compound; space group; case; functional; mean atomic volume [Å³/atom]; measured
Ni₂PtGe; No. 140; -; r²SCAN; 12.6; -
Be₈B₃; No. 139; -; r²SCAN; 8.0; -
Cs₂P₃; No. 69; -; r²SCAN+rVV10; 35.0; volume = 35.29 Å³/atom (diffraction)
CsRbMoO₄; No. 164; -; r²SCAN; 21.8; -
Hg₃S₂F₂; No. 199; -; r²SCAN+rVV10; 18.9; volume = 19.26 Å³/atom (diffraction)
Lu₅Si₃; No. 193; -; r²SCAN; 22.2; volume = 22.35 Å³/atom (diffraction)
MgAuGe; No. 44; spin polarisation off; r²SCAN; 18.4; -
Ta₄SiTe₄; No. 124; -; r²SCAN+rVV10; 29.6; Ta4SiTe4 (Pbam): volume = 25.67 Å³/atom (diffraction)
Rh₃PtP₂; No. 115; -; r²SCAN; 14.2; -
Na7TaAs4; Pmn21; -; r²SCAN+rVV10; 23.4; -
MgInGaSe4; I-4; -; r²SCAN+rVV10; 26.4; -
CaScO₂; No. 141; -; r²SCAN; 12.2; -
La2ZnSb4; P-4m2; -; PBE; 29.0; -
Nb₂Te₄O₁₃; No. 14; -; r²SCAN+D4; 15.4; Nb2Te4O13 (P-1): volume = 14.45 Å³/atom (diffraction)
KVCl6; C2/c; -; r²SCAN+rVV10; 23.9; -
AsPS4; C2221; -; HSE06+D3; 23.8; -